In experiments on ScCuO2 (R-3m), the optical gap is 3.88 eV (3-layer polytype, powder, UV-vis absorption spectra). We ran HISS on delafossite ScCuO2 (space group R-3m) and found that its calculated E_gap is 4.29 eV.